Simulation summary

formula & space group & system & functional & remark & result & observed \\
\hline
rutile TiO$_2$ & - & - & HSE06 & - & theoretical max. energy gap near E$_F$ 3.382 eV; theoretical gap between the highest occupied and lowest unoccupied levels 3.382 eV & band gap 3.02 eV (rutile) \\
Nb$_3$MoN$_4$ & #25 & neutral V$_{\mathrm{Nb}}$ (site 3 of 3), 32-atom cell & PBEsol & - & electronic DOS in a window of about ±0.4 eV centered on the Fermi energy 0.256 states/eV per atom & - \\
(110) half-Heusler NiMnSb surface & - & 6.3 Å film & PBE & doubtful & electronic DOS in a window of about ±0.2 eV centered on the Fermi energy 0.376 states/eV per atom; spin polarization around the Fermi energy 39.28 % & - \\
(100) In$_3$P$_2$As surface & #119 & 4.3 Å film & PBEsol+D3 & - & EA 3.54 eV & - \\
Ge3Sb2Se2STe3 & Cm & - & SCAN & - & theoretical VBM–CBM gap 0.42 eV & - \\
Ga$_2$AlAs$_3$ & #156 & neutral Li$_{\mathrm{i}}$, 36-atom cell, from the pure elements & PBEsol & doubtful: it includes the strain energy of another functional's geometry & energy of formation -0.10 eV & - \\
Tl$_3$AsSe$_2$S & #8 & - & PW91 & doubtful: it includes the strain energy of another functional's geometry & energy of mixing ΔE$_{mix}$ (reference states: Tl$_3$AsSe$_3$ and Tl$_3$AsS$_3$, both in space group R3m) 3.750 meV atom⁻¹ & - \\
C & #69 & 2D sheet, 1 layer & rev-vdW-DF2 & - & cleavage energy E$_{cl}$ 0.37 J/m2 & - \\
BN & #187 & 2D sheet, 5 layers & rev-vdW-DF2 & - & hole conductivity effective mass (directional harmonic mean) 2.105 m₀ & - \\
KNaPd$_4$O$_6$ & #160 & - & PBE & - & ρ$_{calc}$ 4.917 g/cm3; ⟨d$_{NN}$⟩ 2.131 Å; cell length a 6.195 Å; c lattice constant 17.79 Å; average distance between K and its 6 nearest neighbours 2.667 Å; average distance between Na and its 6 nearest neighbours 2.622 Å & - \\
BO$_2$N & #25 & 2D sheet, 3 layers & r²SCAN+rVV10 & - & theoretical VBM–CBM gap 0.00 eV & - \\
IrRhO4 & Cmmm & - & PBE & - & atomic volume 10.8 A^3/atom & - \\
WMoSe$_3$Te & #10 & 2D sheet, 1 layer & HSE06@PBE & - & theoretical VBM–CBM gap 1.91 eV & - \\
(100) GaAl$_4$Sb$_5$ surface & #44 & 8.7 Å film & AM05 & - & EA 3.84 eV & - \\
Y$_3$TaO$_7$ & #63 & - & RPBE & - & theoretical VBM–CBM gap 3.58 eV & - \\
Al3Ag & Pm-3m & (111) surface, 4.7 Å film & WC & doubtful: it includes the strain energy of another functional's geometry & surface energy σ 0.84 J/m2 & - \\
Ta$_2$NbGe$_6$ & #21 & - & PBEsol & doubtful: it includes the strain energy of another functional's geometry & ΔE$_f$ -0.37 eV/atom & - \\
(001) scheelite-type PbWO$_4$ surface & #88 & 6.0 Å film & rev-vdW-DF2 & doubtful: it includes the strain energy of another functional's geometry & surface energy σ 0.40 J/m2 & - \\
alpha-GaPO$_4$ & #152 & - & SevenNet-0+D3(BJ) (machine-learned potential) & - & atomic volume 13.0 A^3/atom & volume 12.74 Å³/atom (293 K, diffraction) \\
ZrSnS$_2$Se$_2$ & #6 & 2D sheet, 1 layer & PBE+D3(BJ) & - & ⟨d$_{NN}$⟩ 2.580 Å; thickness between the outermost atoms 3.134 Å; cell length a 3.676 Å; lattice parameter b 6.566 Å & - \\
In$_2$Al$_2$GaAs$_4$Sb & #8 & - & PBEsol & - & ΔE$_f$ -0.24 eV/atom & - \\
SiGeAs$_2$O & #4 & - & PBEsol & - & ρ$_{calc}$ 4.355 g/cm3; ⟨d$_{NN}$⟩ 1.982 Å; cell length a 6.038 Å; lattice parameter b 6.092 Å; c lattice constant 6.242 Å; lattice angle β of the conventional cell 117.7 ° & - \\
MgZnO$_2$ & #12 & - & SevenNet-0 (machine-learned potential) & - & atomic volume 9.9 A^3/atom & - \\
Nb$_4$TaC$_4$N & #38 & - & PBE & - & electronic DOS in a window of about ±0.4 eV centered on the Fermi energy 0.686 states/eV per atom; energy of mixing ΔE$_{mix}$ (reference states: Nb$_4$TaN$_5$ and Nb$_4$TaC$_5$, both in space group Amm2) -12.10 meV atom⁻¹ & - \\
AlNbN$_2$Br$_2$ & #6 & 2D sheet, 2 layers & PBE+D3(BJ) & - & theoretical VBM–CBM gap 1.03 eV & - \\
In$_2$GaAlSb$_4$ & #25 & Zn$_{\mathrm{Ga}}$, 1 in 4 & rSCAN & doubtful: it includes the strain energy of another functional's geometry & substitution energy 0.37 eV & - \\
Al$_3$InSb$_4$ & #215 & - & PET-OMAD-S (machine-learned potential) & - & atomic volume 30.3 A^3/atom & - \\
ordered Mg$_{0.5}$Zn$_{0.5}$Sn$_{0.5}$Ge$_{0.5}$O$_{3}$ & R3 & - & PBE & - & cell length a 5.192 Å; c lattice constant 14.07 Å; ρ$_{calc}$ 5.717 g/cm3; ⟨d$_{NN}$⟩ 1.974 Å; average distance between Sn and its 6 nearest neighbours 2.099 Å; average distance between Ge and its 6 nearest neighbours 1.946 Å & - \\
2H-NbS$_2$ & #194 & - & optB88-vdW & - & electronic DOS in a window of about ±0.2 eV centered on the Fermi energy 0.921 states/eV per atom & - \\
Mn$_2$FeO$_6$ & #64 & - & PBE+D3(BJ) & not the ground state & cell length a 8.575 Å; lattice parameter b 4.937 Å; c lattice constant 9.250 Å; ρ$_{calc}$ 4.439 g/cm3; ⟨d$_{NN}$⟩ 1.903 Å; average interlayer spacing 4.625 Å & - \\
C14 HfAl$_2$ & #194 & - & AM05 & doubtful: the average over energy may be far from the value at the Fermi level itself, and can even change the other way & electronic DOS in a window of about ±0.4 eV centered on the Fermi energy 0.361 states/eV per atom & - \\
Ti$_2$Cl$_3$Br$_3$ & #8 & 2D sheet, 1 layer & PBE+D3(BJ) & doubtful & IP 5.14 eV & - \\